DFT results

crystal  symmetry  system  theory  remark  ΔE_f [eV atom⁻¹]  experiment
AlGaAg2O4  No. 7  -  DFT (r2SCAN)  doubtful: it includes the strain energy of another functional's geometry  -1.7  -
antifluorite sodium monoxide  -  -  DFT (PBEsol)  doubtful: it includes the strain energy of another functional's geometry  -1.2  formation enthalpy -414.22 kJ/mol (298.15 K)
AgIrCo2  P4/mmm  -  PET-OMat-S (machine-learned potential)  -  0.4  -
Pb2Pd  No. 140  -  DFT (r2SCAN)  doubtful: it includes the strain energy of another functional's geometry  -0.2  -
SnCdAu2O4  No. 99  -  rVV10  -  -0.5  -
Sr3Ca3Au2Hg2  Amm2  -  DFT (PBE)  doubtful: it includes the strain energy of another functional's geometry  -0.6  -
HfMoZr2Te8  -  sheet  DFT (PBEsol)  doubtful: it includes the strain energy of another functional's geometry  -0.6  -
NbTiGe2  No. 38  -  DFT (LDA)  -  -0.4  -
MgZnO2  R-3m  -  revPBE+D3(BJ)  -  -2.1  -
MgHg5S6  Cm  -  DFT (PBE)  -  -0.4  -
PbSiCSn  No. 25  -  rev-vdW-DF2  -  0.4  -
V2LiO5  No. 59  -  DFT (LDA)  doubtful: it includes the strain energy of another functional's geometry  -2.8  -
YNbO4 (yttrium orthoniobate)  No. 115  -  DFT (LDA)  doubtful: it includes the strain energy of another functional's geometry  -3.4  -
PdCu5Sn2  Pmm2  -  PET-OMat-S (machine-learned potential)  -  -0.1  -
NbSe2  -  sheet  DFT (LDA)  -  -0.8  -
BaSrOSe  P4/mmm  -  MS2  doubtful: it includes the strain energy of another functional's geometry  -2.1  -
BaRbFe4As4  Cmmm  spins ferromagnetic  DFT (PBE)  -  -0.4  -
OsTiAs  No. 157  -  DFT (PBEsol)  -  -0.5  -
TlBiRbCsCl6  No. 216  -  DFT (PBEsol)  -  -1.4  -
Ga2Ru  No. 70  -  MACE-MPA-0 (machine-learned potential)  -  -0.4  formation enthalpy -123 kJ/mol (give or take 0.017, by direct synthesis calorimetry)
NbCrN2  P-6m2  -  DFT (PBEsol)  -  -0.9  -
Si7C3Ge4  No. 160  -  vdW-DF-C09  -  0.3  -
MoHfTe4  No. 31  -  PBE+D3(BJ)  -  -0.4  -
TaHfSi4  No. 22  -  revTPSS  doubtful: it includes the strain energy of another functional's geometry  -0.6  -
AlIn3Se4  No. 121  -  DFT (PBEsol)  -  -0.5  -
rock-salt barium monosulfide  No. 225  -  DFT (PBEsol)  -  -2.1  formation enthalpy -460 kJ/mol (298 K, tabulated standard enthalpy)
Fe3Rb2GeF12  No. 12  -  PBE+U  -  -2.8  -
Cu2BiPS2  No. 139  -  rSCAN  doubtful: it includes the strain energy of another functional's geometry  0.0  -
ZrGa2SrO6  No. 155  -  MACE-MPA-0 (machine-learned potential)  -  -2.5  -
Sn7Si  No. 156  -  PET-MAD-S 1.6 (machine-learned potential)  -  0.1  -
ZnMgS2  No. 156  -  DFT (PBE)  -  -1.1  -
Ga2SeS  No. 8  -  DFT (LDA)  doubtful: it includes the strain energy of another functional's geometry  -0.6  -